Calculated properties

HfZrTi2O8 (P422)
functional: PET-OMat-S (machine-learned potential)
atomic volume: 10.7 Å³/atom

wurtzite InSb
functional: PW91
bulk elastic modulus: 37 GPa
measured: InSb (zincblende, F-43m): bulk modulus = 47 GPa

CaHgOS (#186), -1.6% biaxial strain parallel to (0001)
functional: DFT-PBEsol
atomic volume: 19.1 Å³/atom

wurtzite ZnO
functional: PBE+D3(BJ)
remark: doubtful
bulk elastic modulus: 137 GPa
measured: bulk modulus = 139.4 GPa (wurtzite)

Cu3MnVSb4 (P63/mmc)
functional: DFT-PBE
cell parameter a: 8.460 Å
lattice parameter c: 5.314 Å

vacancy-ordered double perovskite K2SnBr6 (#225)
functional: DFT-PBEsol
atomic volume: 32.4 Å³/atom

KVSe2 (#160)
functional: SevenNet-0 (machine-learned potential)
enthalpy of formation: -0.89 eV atom⁻¹

ReO3-type WO3, -1% biaxial strain parallel to (110)
functional: GW (G0W0@LDA)
theoretical Eg^dir: 2.328 eV
measured: unstrained WO3 (P21/c): smallest direct gap = 3.5 eV (direct optical gap, photoelectrochemical)

Zr3SiO8 (#47)
functional: DFT (r2SCAN)
calculated density: 5.795 g/cm^3
average nearest-neighbor distance: 2.050 Å
cell parameter a: 3.642 Å
unit-cell edge length b: 4.970 Å
lattice parameter c: 6.805 Å
mean distance between the silicon site and the 8 closest atoms: 2.037 Å

ZnSnPAs (#24), under uniaxial strain of -1.5% in the [001] direction
functional: SevenNet-l3i5 (machine-learned potential)
energy difference ΔE with respect to the unstrained lattice: 0.839 meV/atom
applied uniaxial stress (σ > 0 for tension): -0.707 GPa

Ag3Cu3Sn2 (Pmm2), +2.25% shear strain between [010] and [100]
functional: DFT (LDA)
near-Fermi-level density of states (DOS, window half-width ≈ 0.2 eV): 0.282 states/eV per atom

W2TaS5Se, 2D form
functional: DFT (LDA)
near-Fermi-level density of states (DOS, window half-width ≈ 0.2 eV): 0.339 states/eV per atom

WVSe2Te2 (P3m1)
functional: rev-vdW-DF2
enthalpy of formation: -0.39 eV atom⁻¹

HfVO4 (#65), under uniaxial strain of +1.6% in the [100] direction
functional: DFT-PBEsol
cell parameter a: 6.633 Å
unit-cell edge length b: 6.601 Å
lattice parameter c: 3.055 Å
calculated density: 7.286 g/cm^3
average nearest-neighbor distance: 1.964 Å
distance from oxygen to the closest atom in its first coordination shell: 1.944 Å

Ca4GeBr4 (#215)
functional: DFT-PBEsol
minimum optical phonon frequency ω_min at the Γ point (imaginary modes negative): 45.62 1/cm

Ag3LiCl2Br2 (#166), under an applied pressure of 1 GPa
functional: DFT-PBE
theoretical Eg^dir: 1.298 eV

Mn4Pd2AlBi (Cm)
functional: PET-OMat-S (machine-learned potential)
remark: not the ground state
Hill shear modulus: 22.77 GPa
Hill Young's modulus EH: 61.70 GPa
ν (Hill average): 0.355
longitudinal wave velocity of the polycrystalline aggregate: 3.448 km/s
isotropic aggregate VS: 1.636 km/s
elastic Debye temperature θD: 216.1 K

ordered Sn0.25Si0.75O2 (#156)
functional: hybrid DFT (HSE06)
theoretical E_gap: 5.03 eV

TiSnS4 (#74), under uniaxial strain of +1% in the [010] direction
functional: SevenNet-l3i5 (machine-learned potential)
energy difference ΔE with respect to the unstrained lattice: 0.335 meV/atom
applied uniaxial stress (σ > 0 for tension): 0.469 GPa

CsCl-type HfOs, +1% biaxial strain parallel to (111)
functional: DFT-PBE
cell parameter a: 3.267 Å
calculated density: 17.56 g/cm^3
average nearest-neighbor distance: 2.795 Å
distance from osmium to the closest atom in its first coordination shell: 2.795 Å
first-shell Os bond distance (max.): 2.841 Å
strain along the (111) plane normal: -0.818 %
measured: unstrained HfOs (Pm-3m): a = 3.239 Å (diffraction)

Cu3Au-type PdCu3, -2% biaxial strain parallel to (001)
functional: PET-OMat-S (machine-learned potential)
energy difference ΔE with respect to the unstrained lattice: 5.357 meV/atom
average in-plane normal stress (+ tensile, − compressive): -3.524 GPa

CdPbAsCl (#156)
functional: rev-vdW-DF2
near-Fermi-level density of states (DOS, window half-width ≈ 0.2 eV): 0.237 states/eV per atom

AuIn2Sn2 (C2/c), +3.6% uniaxial strain along [001], other dimensions held
functional: DFT (r2SCAN)
remark: doubtful
energy difference ΔE with respect to the unstrained lattice: 6.870 meV/atom

Rb5NaSe3 (#189)
functional: r2SCAN+D3(BJ)
theoretical Eg^dir: 1.503 eV

WO2Br2 (#51)
functional: rev-vdW-DF2
first-shell O bond distance (max.): 1.898 Å

PdTe2, 2D form
functional: WC
remark: doubtful
electron effective mass: 1.29 m₀

BaNb3O6 (#160)
functional: DFT-PBEsol
cell parameter a: 12.15 Å
lattice parameter c: 2.854 Å
calculated density: 6.995 g/cm^3
average nearest-neighbor distance: 2.118 Å
distance from niobium to the closest atom in its first coordination shell: 2.062 Å
first-shell Nb bond distance (max.): 2.186 Å
measured: a = 11.433, c = 3.495 Å (diffraction)

TaNbO5 (#10), under +2.25% shear between [010] and [100]
functional: DFT-PBEsol
energy difference ΔE with respect to the unstrained lattice: -0.065 meV/atom
τ_shear: 1.303 GPa

Y2PF3 (#65), under an applied pressure of 2 GPa
functional: DFT (r2SCAN)
hole effective mass (harmonic mean over directions): 2.259 m₀

NbW3S3Se5 (#8), under uniaxial strain of -1.5% in the [001] direction
functional: r2SCAN+rVV10
remark: doubtful
near-Fermi-level density of states (DOS, window half-width ≈ 0.4 eV): 0.254 states/eV per atom

La3Mo2N3O4 (#71)
functional: PET-OMAD-S (machine-learned potential)
minimum optical phonon frequency ω_min at the Γ point (imaginary modes negative): -46.19 1/cm

ordered Mg0.5Zn0.5O (#156)
functional: PBEsol+D3
E − E(P-3m1 ordering): -2.349 meV/atom